Task: estimate the DFT-PBEsol result for ScNbGa2Sb2(010) surface (Amm2, orthorhombic) (slab thickness = 5.9 Å).
Answer: average nearest-neighbor distance ⟨dNN⟩ 2.787 Å, slab thickness between the outermost nuclei 4.288 Å and separation of the closest pair of atoms 2.706 Å

Task: estimate the DFT-PBE result for RuFe2(100) surface (Fmmm, orthorhombic) (slab thickness = 5.7 Å).
Answer: average nearest-neighbor distance ⟨dNN⟩ 2.394 Å, slab thickness between the outermost nuclei 4.191 Å and separation of the closest pair of atoms 2.369 Å

Q: What does DFT-PBEsol give for ZnSiP2(11-20) surface (P3m1, trigonal) (slab thickness = 3.7 Å)?
A: The electron affinity is 4.23 eV.

Task: estimate the DFT-PBEsol result for a neutral Hf vacancy (4-fold site) in Hf3Ge2 (P4/mbm, tetragonal) (periodic cell with 30 atoms).
Answer: density of states N(E) averaged over approximately EF ± 0.4 eV 0.593 states/eV per atom

Q: What does RPBE give for the (110) surface of Mg2Si (Fm-3m) (6.7 Å film) (remark: doubtful)?
A: The electron work function is 3.99 eV.

Task: estimate the PBE0@PBE result for the (010) surface of GaAl2P3 (Imm2) (17.5 Å film).
Answer: IP 6.35 eV

Task: estimate the DFT-r2SCAN result for Ru3Ga (I4/mmm, tetragonal).
Answer: E_f 0.00 eV per atom

Q: What does DFT-PBEsol give for a (001)-oriented film of Hf3C2N (about 14 Å thick, with boron in place of the outermost carbon)?
A: The average nearest-neighbor distance ⟨dNN⟩ is 2.248 Å, the distance between the outermost atomic planes is 11.55 Å and the substituent–host nearest-neighbor distance in the film is 2.289 Å.

Task: estimate the DFT-PBE result for a neutral Hf vacancy (site 1 of 3) in TiHf3C3N (R3m, rhombohedral) (32-site supercell, all Δμ = 0 relative to the elemental phases).
Answer: formation energy E_f 8.53 eV

Task: estimate the DFT-PBE result for Pb2SSe(110) surface (P4/mmm, tetragonal) (slab thickness = 12.0 Å).
Answer: IP 4.35 eV

Task: estimate the PET-MAD-S 1.6 (machine-learned potential) result for TaTi2C3 (Immm, orthorhombic).
Answer: average volume per atom 10.5 Å^3/atom

Q: What does DFT-r2SCAN give for RuAl2(10-10) surface (P-3m1, trigonal) (slab thickness = 14.8 Å) (remark: doubtful)?
A: The density of states N(E) averaged over approximately EF ± 0.2 eV is 0.525 states/eV per atom.

Task: estimate the DFT-PBE result for the (010) surface of Mo2C (Pbcn) (9.1 Å film).
Answer: electron work function 4.15 eV
Experiment gives Mo2C (phase not stated) a work function of 4.74 eV.

Task: estimate the DFT-PBEsol result for AlInGa2Zn2O8 (C2/m, monoclinic).
Answer: ρ_calc 5.960 g/cm3, average nearest-neighbor distance ⟨dNN⟩ 1.971 Å, cell parameter a 10.21 Å, length of lattice vector b 5.928 Å, cell parameter along the c axis 6.029 Å and β angle of the conventional unit cell 124.4 °

Task: estimate the DFT-PBE result for the (110) surface of α-SnS (Pnma) (9.5 Å film).
Answer: calculated lowest direct bandgap 0.988 eV
Measurements on bulk SnS (alpha-SnS, orthorhombic Pnma) find a smallest direct gap of 1.39 eV (single crystal, 27 K, spectroscopic ellipsometry).

Task: estimate the DFT (LDA) result for Ti2NbN3 (I4/mmm, tetragonal) (remark: doubtful: it includes the strain energy of another functional's geometry).
Answer: E_f -2.16 eV per atom

Q: What does DFT-r2SCAN give for substitutional F on the O site (site 2 of 5) in B-type Sc2O3 (substituted fraction x = 1/18) (remark: doubtful: it includes the strain energy of another functional's geometry)?
A: The substitution energy is 0.75 eV.

Task: estimate the r2SCAN+D3(BJ) result for a sheet of 24H-CdI2 (P3m1) (2 layers).
Answer: directionally averaged hole effective mass (harmonic mean) 0.647 m₀

Q: What does DFT-PBE give for C substituting for N in HfTaN2 (P-6m2) (1 in 18)?
A: The density of states N(E) averaged over approximately EF ± 0.4 eV is 0.327 states/eV per atom.

Task: estimate the DFT-PBEsol result for Ca3S2Se(11-20) surface (P-6m2, hexagonal) (slab thickness = 6.0 Å).
Answer: IP 4.38 eV

Task: estimate the revPBE+D3 result for Be2CdZnTe2Se2 (Cm, monoclinic).
Answer: electron effective mass 0.17 m₀

Task: estimate the DFT-PBE result for ZrSiC2(11-20) surface (P63mc, hexagonal) (slab thickness = 8.2 Å).
Answer: calculated lowest direct bandgap 0.995 eV

Task: estimate the HSE06@PBE result for the (110) surface of zinc-blende GaAs (F-43m) (18.4 Å film).
Answer: IP 5.25 eV
In experiments on the (110) surface of GaAs (F-43m), the ionisation energy is 5.5 eV (zinc blende, single crystal, (110) face, cleaved in UHV).

Task: estimate the WC result for the (110) surface of rock-salt NaCl (Fm-3m) (11.9 Å film).
Answer: calculated energy gap 4.35 eV
In the lab, bulk NaCl (Fm-3m) shows a band gap of 8.9 eV.